Calculated properties

According to diffusion Monte Carlo on cohesion (with LDA's fixed nodes), aluminum antimonate (P2/c) has a cohesive energy by diffusion Monte Carlo of 5.31 eV per atom.
According to G0W0 from r²SCAN (with r²SCAN's spin-orbit coupling added), AgGaTe2 (I-42d) has a calculated excess of the least direct gap over the band gap by G0W0 with spin-orbit coupling of 0.00 eV.
As measured, SrI2 (Pbca) has a volume of 41.18 Å³/atom (diffraction). At the r²SCAN+rVV10 level, strontium iodide (R-3m) shows a volume of 45.4 Å³ per atom.
According to r²SCAN, Ca5GaSn3 (P63/mcm) has a density of 4.01 g/cm³, an energy above competing phases of 86 meV/atom, a cohesive energy of 3.21 eV/atom and a states at Fermi level of 0.62 per eV per atom.
At the r²SCAN level, MnAsTe (P213) shows a formation energy of -0.31 eV per atom.
According to HSE, Cd2As2Te5 (C2) has a calculated least direct gap of 1.75 eV.
At the r²SCAN level, Y2Co2Ga (Immm) shows a volume of 18.9 Å³ per atom.
At the r²SCAN+U fit to orders level, Li2CoFe3O6 (C2/m) (transition: Curie) shows a Curie-Weiss temperature by the fit to orders of 0.0 K.
At the HSE level, La2PdPtBi2 (I-42d) shows a calculated band gap of 0.37 eV.
According to GGA-PBE, MgAuIn (P-62m) has a shear modulus of 22 GPa and a Young's modulus of 59 GPa.
Experimentally, YNi2 (Fd-3m) has a volume of 15.43 Å³/atom (diffraction). At the r²SCAN level, YNi2 (Fd-3m) shows a volume of 15.1 Å³ per atom.
According to GGA-PBE, Ba2Be2SbAs3 (Imm2) has a net magnetic moment of 0.00 μB per atom.
At the GGA-PBE level, La3Ni (Pnma) shows a density of 6.50 g/cm³, an energy above competing phases of 2 meV/atom, a cohesive energy of 4.55 eV/atom and a states at Fermi level of 1.16 per eV per atom.
At the r²SCAN level, Y2ScTl3 (P-3m1) shows a largest atomic moment of 0.38 μB, a magnetisation of 0.00 T, a size of the spin polarisation at Fermi level of 0.0 % and a lead of parallel spins over the best other order of -8 meV per magnetic atom.
At the a learned potential, which relaxed it where DFT didn't level, Zr5BeAs3 (P63/mcm) shows a volume, as a learned potential alone relaxes it of 17.49 Å³ per atom, a formation energy, as a learned potential alone relaxes it of -0.996 eV per atom and an energy above rivals, as a learned potential alone relaxes it of 62 meV per atom.
According to r²SCAN, LiAuTe (P4/nmm) has a formation energy of -0.42 eV per atom.
At the GGA-PBE level, Hf6NiPd2 (I4/mcm) shows a density of 12.87 g/cm³, an energy above competing phases of 49 meV/atom, a cohesive energy of 6.03 eV/atom and a states at Fermi level of 0.98 per eV per atom.
According to r²SCAN, Na2RuOsO6 (P21/c) has a calculated least direct gap of 0.15 eV.
At the HSE level, PdSBr (C2/m) shows a calculated band gap of 1.41 eV.
According to r²SCAN+rVV10, BaAg2Hg2S4 (P-1) has a net magnetic moment of 0.00 μB per atom.
At the r²SCAN level, Li2CuAlP2 (P-4m2) shows a formation energy of -0.63 eV per atom.
At the r²SCAN level, ScMnCo4 (P-6m2) shows a volume of 13.5 Å³ per atom.
According to r²SCAN+U, CaLaV2O6 (P21) has a calculated least direct gap of 0.81 eV.
According to r²SCAN, MgNi4ZnP2 (Pm) has a net magnetic moment of 0.00 μB per atom.
At the r²SCAN+rVV10 with independent particles and HSE06's gap, at long wavelengths level, CuPt-ordered GaAs0.5P0.5 (gap: HSE06, wavelength: 589, thickness: 500) shows a long-wave refractive index by independent particles of 3.11 and a long-wave birefringence by independent particles of 0.003.
According to r²SCAN, Ca4N3 (Fd-3m) has a volume of 18.4 Å³ per atom.
At the r²SCAN+rVV10 level, BaMgHg2O4 (I4/mcm) shows a net magnetic moment of 0.00 μB per atom.
According to r²SCAN+rVV10, Cr3O(SeO3)2F5 (P1) has a largest atomic moment of 2.31 μB, a magnetisation of 0.00 T and a lead of parallel spins over the best other order of -1 meV per magnetic atom.
According to r²SCAN, HfMoSi (P-62m) has a net magnetic moment of 0.19 μB per atom.
At the r²SCAN+rVV10 level, RbCuSe (Pmma) shows a formation energy of -0.78 eV per atom.
At the r²SCAN+rVV10 level, CsRh3S4 (P6/mmm) (remark: the magnetic order is undecided) shows a largest atomic moment of 0.40 μB, a magnetisation of 0.00 T, a size of the spin polarisation at Fermi level of 0.0 % and a lead of parallel spins over the best other order of -1 meV per magnetic atom.
At the r²SCAN level, Ho3Hg (Pm) shows a volume of 27.8 Å³ per atom.